Computed values

## CoTe [P63/mmc]
DFT (PBEsol) results
remark: doubtful
heat of formation: -0.13 eV per atom
lab value: formation enthalpy -38 kJ/mol (298 K)

## Pt-Cu-Al compound PtCu<sub>2</sub>Al [F-43m, cubic]
DFT (PBEsol) results
lowest optical phonon frequency at Γ (imaginary shown as negative): 131.8 1/cm

## ordered SnS<sub>0.4</sub>Se<sub>0.6</sub> [I4/mmm, tetragonal], fixed Pb<sub>5</sub>S<sub>2</sub>Se<sub>3</sub> cell
r2SCAN+rVV10+SOC results
remark: doubtful: the gap is so narrow that the bands may be crossed or inverted
computed minimum direct band gap: 0.120 eV

## Na2TlSbSe4 [I-42m]
hybrid DFT (HSE06) results
remark: doubtful
hole effective mass (harmonic mean over directions): 0.833 mₑ

## cadmium gallium bismuth telluride CdGa<sub>4</sub>Bi<sub>4</sub>Te [R3m, rhombohedral], under biaxial strain of +3% in the (11-20) plane, other dimensions fixed
PET-OMat-S+D3(BJ) (machine-learned potential) results
lowest optical phonon frequency at Γ (imaginary shown as negative): 21.10 1/cm

## W8NbMo [P-1], -3% biaxial strain in the (001) plane
PET-OMAD-S (machine-learned potential) results
remark: without LO-TO splitting
highest phonon wavenumber at q = 0 (without LO–TO splitting): 264 1/cm

## zirconium arsenide Zr<sub>2</sub>As [I4/mmm, tetragonal], at p = 8 GPa
DFT (PBEsol) results
remark: without LO-TO splitting
highest phonon wavenumber at q = 0 (without LO–TO splitting): 292 1/cm

## ordered In<sub>0.25</sub>Al<sub>0.25</sub>Ga<sub>0.5</sub>As [Amm2, orthorhombic]
DFT (r2SCAN) results
lowest optical phonon frequency at Γ (imaginary shown as negative): 50.62 1/cm

## hafnium tantalum arsenide Hf<sub>3</sub>TaAs [Pm-3m, cubic]
WC results
V/N: 22.8 Å^3/atom

## Mg6ZnAl [Amm2]
DFT (r2SCAN) results
V/N: 20.3 Å^3/atom

## Co-Ni compound CoNi<sub>2</sub> [Fmmm, orthorhombic]
DFT (r2SCAN) results
V/N: 10.6 Å^3/atom

## ordered In<sub>0.2</sub>Ga<sub>0.8</sub>P [R3m, rhombohedral]
PET-OMat-S (machine-learned potential) results
isotropic shear modulus μ (Hill approximation): 43.56 GPa
polycrystalline Young's modulus (Hill): 108.6 GPa
stiffness matrix element C11: 134.4 GPa
stiffness matrix element C12: 41.96 GPa
stiffness matrix element C13: 34.50 GPa
stiffness matrix element C33: 151.7 GPa

## zinc aluminum tin oxide ZnAl<sub>2</sub>SnO<sub>6</sub> [R3, rhombohedral]
GW (G₀W₀@HSE06) results
computed band gap E<sub>g</sub>: 5.53 eV

## calcium copper silicide CaCuSi<sub>3</sub> [I4mm, tetragonal]
DFT (r2SCAN) results
heat of formation: -0.27 eV per atom

## Bi<sub>2</sub>ZnMg<sub>2</sub>CaN<sub>6</sub> [P1, triclinic]
WC results
conduction-band effective mass: 0.10 mₑ

## Ta-Nb-Mo-W compound Ta<sub>2</sub>Nb<sub>4</sub>Mo<sub>3</sub>W<sub>3</sub> [Cm, monoclinic]
SevenNet-l3i5 (machine-learned potential) results
isotropic shear modulus μ (Hill approximation): 48.87 GPa
polycrystalline Young's modulus (Hill): 137.0 GPa
highest Γ-point phonon frequency of the simulation cell: 227.8 1/cm
ΔE<sub>mix</sub> vs. P2/m TaNb<sub>2</sub>Mo<sub>3</sub> and P2/m TaNb<sub>2</sub>W<sub>3</sub>: 0.394 meV/atom
ν (Hill average): 0.401
polycrystalline longitudinal sound velocity: 4.823 km s⁻¹

## CoSn [P21/m]
r2SCAN+rVV10 results
near-Fermi-level density of states (DOS, window half-width ≈ 0.2 eV): 0.921 states/eV per atom
Fermi velocity averaged over the Fermi surface: 2.630 10⁵ m/s

## lithium manganese gallium oxide LiMn<sub>2</sub>GaO<sub>4</sub> [I-42m, tetragonal]
MACE-MPA-0 (machine-learned potential) results
remark: not the ground state
lowest optical phonon frequency at Γ (imaginary shown as negative): 156.9 1/cm

## Pt<sub>2</sub>ZrS<sub>2</sub>Se<sub>4</sub> [P3m1, trigonal]
vdW-DF2 results
remark: doubtful: it includes the strain energy of another functional's geometry
heat of formation: -0.63 eV per atom

## ScMgNO [P4/mmm, tetragonal], at p = 6 GPa
TM results
computed minimum direct band gap: 0.910 eV

## ordered Ge<sub>0.25</sub>Si<sub>0.75</sub> [P-4m2, tetragonal], at p = 1 GPa
DFT (r2SCAN) results
lowest optical phonon frequency at Γ (imaginary shown as negative): 127.0 1/cm
mean phonon thermal conductivity κ<sub>ph</sub> at a temperature of 300 K: 89.73 W/m·K
phonon thermal conductivity perpendicular to the c-axis at 300 K: 95.34 W/m·K
isotopically pure lattice thermal conductivity κ<sub>pure</sub> at 300 K, averaged over x, y and z: 100.5 W/m·K
lab value: Ge0.25Si0.75 (alloy, amorphous): thermal conductivity 0.76 W/(m K) (298 K, cross-plane, sputtered film)

## MnVCo6Ga4 [C2/m]
DFT (r2SCAN) results
remark: doubtful
lowest optical phonon frequency at Γ (imaginary shown as negative): 109.9 1/cm

## SrZnCdF6 [P312], +2% biaxial strain in the (0001) plane, other dimensions held
hybrid DFT (HSE06) results
computed band gap E<sub>g</sub>: 6.38 eV

## titanium palladium germanide TiPdGe [P-62m, hexagonal], ε<sub>biax</sub> = +3.6% in the (0001) plane
DFT (LDA) results
V/N: 15.2 Å^3/atom
lab value: unstrained TiPdGe (P-62m): volume 15.52 Å³/atom (293 K, diffraction)

## hexagonal Li3P [P63/mmc]
PET-OMat-S+D3(BJ) (machine-learned potential) results
heat of formation: -0.79 eV per atom

## copper cadmium titanium sulfide Cu<sub>2</sub>CdTiS<sub>4</sub> [I-42m, tetragonal]
hybrid DFT (HSE06) results
remark: without LO-TO splitting
highest phonon wavenumber at q = 0 (without LO–TO splitting): 414 1/cm

## LiAgS [F-43m]
hybrid DFT (HSE06) results
computed band gap E<sub>g</sub>: 1.04 eV

## Co-Pd-Sn compound Co<sub>2</sub>PdSn<sub>4</sub> [R-3m, rhombohedral]
DFT (PBEsol) results
V/N: 18.5 Å^3/atom

## MoNi6In [P4/mmm]
SCAN results
near-Fermi-level density of states (DOS, window half-width ≈ 0.2 eV): 0.839 states/eV per atom

## Co<sub>2</sub>C (dicobalt carbide) [Pnnm, orthorhombic], ε<sub>biax</sub> = -2.25% in the (001) plane
MS-B86bl results
V/N: 8.7 Å^3/atom
lab value: unstrained Co2C (Pnnm): volume 9.38 Å³/atom (diffraction)

## orthorhombic bismuth metasilicate [Cmc2<sub>1</sub>, orthorhombic], ε<sub>biax</sub> = -0.5% in the (100) plane
hybrid DFT (HSE06) results
computed band gap E<sub>g</sub>: 4.09 eV

## ZrPd2O6 [P-31m]
DFT (r2SCAN) results
remark: doubtful
conduction-band effective mass: 0.85 mₑ